Calculated properties

compound & space group & case & method & remark & cell volume per atom [A^3/atom] & experimental value \\
\hline
Ta5MoN6 & P-6m2 & +2.4% biaxial strain in the (0001) plane & PET-MAD-S 1.6 (machine-learned potential) & - & 11.1 & - \\
rhombohedral Al₅As₂P₃ & R3m & - & PBE & - & 21.9 & - \\
NiSnNb2O8 & C2/m & - & PET-OMat-S (machine-learned potential) & - & 14.2 & - \\
cubic Ga₂IrLi & Fm-3m & - & MACE-MPA-0 (machine-learned potential) & - & 14.0 & volume = 13.53 Å³/atom (diffraction) \\
monoclinic Al₂N₅Sc₃ & C2/m & -3% isotropic strain within the (100) plane & r2SCAN & - & 9.8 & - \\
orthorhombic BaHf₂O₆Sr & Cmmm & [100] axis strained uniaxially by +1.5% & MACE-MPA-0 (machine-learned potential) & - & 14.6 & - \\
cubic HfO₃Pb & - & Pmmm initial structure & vdW-DF-cx & - & 14.1 & HfO3Pb (Pbam): volume = 14.12 Å³/atom (diffraction) \\
cubic BaO₃Sn & - & - & MACE-MPA-0+D3(BJ) (machine-learned potential) & - & 14.4 & volume = 13.87 Å³/atom (diffraction) \\
Pb2Sn2TeSSe2 & P4/mmm & +1.5% biaxial strain in the (100) plane & PET-OMat-S (machine-learned potential) & - & 30.2 & - \\
trigonal Pd₃Se₅Te & P3m1 & - & optB86b-vdW & - & 20.6 & - \\
cubic O₃SrZr & - & p = 5 GPa, initial space group Pmmm & PBE & - & 14.0 & O3SrZr (Pnma) at ambient pressure: volume = 13.79 Å³/atom (diffraction) \\
rhombohedral HgN₂Si & R3m & - & r2SCAN & - & 12.5 & - \\
ScGa3O6 & Cm & +1% biaxial strain in the (001) plane & PBEsol & - & 11.3 & - \\
monoclinic HfN₈Si₅ & Pm & +1.2% isotropic strain within the (001) plane & PBEsol & - & 11.6 & - \\
cubic AgZr₃ & Pm-3m & -1% isotropic strain within the (001) plane & EAM (force field) & - & 21.8 & unstrained AgZr3 (P4/mmm): volume = 20.78 Å³/atom (diffraction) \\
cubic La2O3 & Ia-3 & - & PBE & - & 18.6 & volume = 18.62 Å³/atom (diffraction) \\
orthorhombic GeHf₂O₈Si & Cmm2 & - & PBEsol & - & 10.5 & - \\
HfZrN2 & P-6m2 & - & PBE & - & 11.9 & - \\
orthorhombic Ag₂BaHfTe₄ & Cmm2 & under 4 GPa pressure & PET-OMat-S (machine-learned potential) & - & 30.9 & - \\
TlAlPAs & Pmm2 & - & PET-OMat-S (machine-learned potential) & - & 25.7 & - \\
Au & I4/mmm & - & r2SCAN & - & 17.8 & Au (Fm-3m): volume = 16.96 Å³/atom (diffraction) \\
trigonal C₂PbSi₂Sn & P3m1 & -1.5% isotropic strain within the (0001) plane & rev-vdW-DF2 & - & 16.4 & - \\
hexagonal Fe₇Ge₄ & P-6m2 & - & r2SCAN & doubtful & 13.1 & - \\
CdSnSb2 & R3m & +1.5% uniaxial strain along [1-100] & LDA & - & 33.5 & - \\
monoclinic Cs₂FeGaS₄ & C2 & +3% isotropic strain within the (001) plane & LDA & - & 28.7 & - \\
cubic Mn & I-43m & - & PBE & doubtful & 11.1 & volume = 12.20 Å³/atom (diffraction) \\
CaF2 & Fm-3m & - & BLYP & - & 14.4 & volume = 13.50 Å³/atom (100 K, diffraction) \\
orthorhombic Ge₂NiPd & Pmn2₁ & [001] axis strained uniaxially by +3% & MACE-MPA-0 (machine-learned potential) & - & 15.3 & - \\
monoclinic CoPdPt₂Si₄ & Pm & - & PET-OMat-S (machine-learned potential) & - & 14.3 & - \\
InGaAs2 & P3m1 & - & LDA & - & 24.8 & - \\
cubic AlBTi₃ & Pm-3m & [110] axis strained uniaxially by -2.4% & PBE & - & 15.4 & - \\
monoclinic CO₆Si₂ & C2 & - & rVV10 & - & 10.4 & - \\